First-principles data

Compound; Symmetry; Case; experiment; Method; Remark; Calculated band gap [eV]
Ru6TaN7; R-3; -; -; optB88-vdW; -; 0.00
Al4PN3; P-43m; -; -; HSEsol; doubtful: the step to a band edge, which was taken from another method's bands, may not hold here; 0.49
Al4AsSb3; P-43m; -; -; PBE; -; 0.80
PtIr3GeSi3; Pm; +1.6% uniaxial strain along [010]; -; PBE; -; 0.00
InAl3La2; Pmm2; -1% (001) biaxial strain; -; PBEsol; -; 0.00
Ti2PbSrO6; P4/mmm; -; Pb0.5Sr0.5TiO3 (alloy): optical gap 3.55 eV (film); r2SCAN; -; 2.31
manganite (HMnO2); -; -; -; WC; -; 0.81
Cr2YRbO6; P4/mmm; NM calculation; -; HSE06; -; 0.00
InGaPAs; P3m1; -0.8% biaxial strain in the (0001) plane; -; HSE03; -; 0.53
GaInCu2O4; Pnnm; -; -; PBE; -; 0.42
Au4NCl; I-4m2; -; -; WC; -; 0.00
Na2ClBr; R-3m; -1% biaxial strain in the (10-10) plane; -; PBEsol; -; 4.06
TiNb2HfSi4; Pmmm; at p = 10 GPa; -; PBE; -; 0.00
alpha-SnS; Pnma; +2.4% biaxial strain in the (100) plane, other dimensions held; unstrained SnS (Pnma): band gap 1.08 eV (300 K, optical absorption); HSE06@PBE; -; 1.71
MnO2; P42nm; -; MnO2 (P42/mnm): band gap 0.26 eV (powder); HSE06; -; 1.86
Na2H2SbI; Pm; -; -; PBE0@PBE; -; 1.81